Q: What does DFT-LDA give for FeNiB2 in Amm2 (+2.4% uniaxial strain along [010], other dimensions held)?
A: The magnetic moment per atom is 0.13 Bohr magnetons per atom.

Q: What does PBEsol+U give for copper chromium sulfide (CuCrS2) in R-3m?
A: The magnetic moment per atom is 0.00 Bohr magnetons per atom.

Q: What does PBE+U give for intermetallic Ba3Eu2Hg5Sn in P-6m2?
A: The magnetic moment per atom is 1.35 Bohr magnetons per atom.

Task: estimate the DFT (PBE) result for manganese cobalt boride (Mn3Co20B6) in Fm-3m.
Answer: magnetic moment per atom 1.01 Bohr magnetons per atom
Experiment gives Mn3Co20B6 (alloy, Fm-3m) a saturation moment per atom of 0.6931 μB (6 K, SQUID magnetometry).

Q: What does DFT (PBE) give for gadolinium iron germanide (GdFe2Ge2) in I4/mmm?
A: The magnetic moment per atom is 1.63 Bohr magnetons per atom.

Task: estimate the PBE+D2 result for intermetallic MnCo7 in Cmm2 (uniaxially strained by +3% along [100]).
Answer: magnetic moment per atom 1.75 Bohr magnetons per atom

Task: estimate the DFT (PBE) result for CrMoC2 in P4/mmm.
Answer: magnetic moment per atom 0.48 Bohr magnetons per atom

Task: estimate the DFT (PBE) result for calcium cobalt phosphide (CaCo2P2) in I4/mmm (using the LaCo2P2 cell parameters).
Answer: magnetic moment per atom 0.16 Bohr magnetons per atom

Q: What does LDA+U give for double perovskite WNiBa2O6?
A: The magnetic moment per atom is 0.20 Bohr magnetons per atom.

Q: What does TPSS give for strontium titanium ruthenium oxide (Sr2TiRuO6) in P4/mmm?
A: The magnetic moment per atom is 0.12 Bohr magnetons per atom.

Task: estimate the DFT-LDA result for VBiS2Se2 in P3m1.
Answer: magnetic moment per atom 0.11 Bohr magnetons per atom

Q: What does DFT (PBEsol) give for intermetallic LiNiGa2 in Fm-3m (using the LiPtGa2 cell parameters)?
A: The magnetic moment per atom is 0.00 Bohr magnetons per atom.

Task: estimate the RPBE result for hafnium cobalt nickel silicide (HfCoNiSi2) in I-4m2 (+2.4% equibiaxial strain in (110)).
Answer: magnetic moment per atom 0.13 Bohr magnetons per atom

Q: What does LDA+U give for ZrMnO2Br2 in Pmm2?
A: The magnetic moment per atom is 0.00 Bohr magnetons per atom.

Q: What does PBE+U give for cesium cobalt oxide (Cs3CoO3) in P21/c?
A: The magnetic moment per atom is 0.57 Bohr magnetons per atom.

Q: What does WC give for intermetallic FeCoPtNi in Pmmm (sheared by +1.5% between the [010] and [100] axes)?
A: The magnetic moment per atom is 1.38 Bohr magnetons per atom.
When unstrained Fe0.25Co0.25Ni0.25Pt0.25 (alloy, Fm-3m) is measured, the saturation moment per atom is 1.464 μB (magnetization isotherm at 50 K).

Task: estimate the PBE+U result for cesium titanium chromium oxide (Cs6TiCrO7) in Pc.
Answer: magnetic moment per atom 0.13 Bohr magnetons per atom

Q: What does DFT (PBE) give for intermetallic Hf6Co8Pd7Ga8 in R3m?
A: The magnetic moment per atom is 0.21 Bohr magnetons per atom.

Q: What does vdW-DF2 give for cobalt aluminum germanide (Co9Al2Ge) in P-3m1?
A: The magnetic moment per atom is 0.89 Bohr magnetons per atom.

Q: What does TPSS give for Ag2Ni3SbO8 in R-3m (at 12 GPa)?
A: The magnetic moment per atom is 0.21 Bohr magnetons per atom.

Q: What does DFT-LDA give for bismuth iron aluminum oxide (Bi3Fe2AlO9) in Cmmm?
A: The magnetic moment per atom is 0.43 Bohr magnetons per atom.

Task: estimate the DFT-LDA result for manganese sulfide (MnS) in P63/mmc.
Answer: magnetic moment per atom 0.00 Bohr magnetons per atom

Task: estimate the DFT (PBEsol) result for intermetallic WCo5 in Pmmm.
Answer: magnetic moment per atom 0.93 Bohr magnetons per atom

Task: estimate the DFT (PBE) result for yttrium chromium manganese oxide (Y2CrMnO6) in P-6m2 (-1.2% equibiaxial strain in (10-10)).
Answer: magnetic moment per atom 0.70 Bohr magnetons per atom

Task: estimate the DFT-LDA result for lanthanum titanium manganese sulfide (La2TiMnS6) in Fm-3m.
Answer: magnetic moment per atom 0.20 Bohr magnetons per atom

Task: estimate the WC result for Co in Fm-3m (uniaxial ε_[111] = +1.5%, ε⊥ = 0).
Answer: magnetic moment per atom 1.67 Bohr magnetons per atom
Experimentally, unstrained Co (fcc, Fm-3m) has a saturation moment per atom of 1.8 μB.

Q: What does DFT (PBEsol) give for chromium platinum nitride (Cr3PtN) in Pm-3m?
A: The magnetic moment per atom is 0.21 Bohr magnetons per atom.

Task: estimate the r2SCAN meta-GGA result for NiSrGeO4 in Pnma.
Answer: magnetic moment per atom 0.00 Bohr magnetons per atom

Q: What does DFT (PBE) give for NiPt in R-3m?
A: The magnetic moment per atom is 0.50 Bohr magnetons per atom.
Measurements on NiPt (disordered, Fm-3m) find a saturation moment per atom of 0.25 μB (disordered, vibrating sample magnetometer).

Task: estimate the r2SCAN meta-GGA result for HfTaTi2O8 in Pmmm (+1% biaxial strain in the (001) plane) (remark: doubtful: the run may have ended in a false, metastable or unconverged electronic or spin state).
Answer: magnetic moment per atom 0.06 Bohr magnetons per atom

Task: estimate the PBE+D3(BJ) result for VTi2S2Se4 in P3m1 (uniaxially strained by +0.75% along [1-100]).
Answer: magnetic moment per atom 0.11 Bohr magnetons per atom

Q: What does r2SCAN meta-GGA give for intermetallic Ni3Pd in Fm-3m (at 7.5 GPa)?
A: The magnetic moment per atom is 0.59 Bohr magnetons per atom.
In the lab, Ni0.75Pd0.25 (alloy, Fm-3m) at ambient pressure shows a saturation moment per atom of 0.59 μB.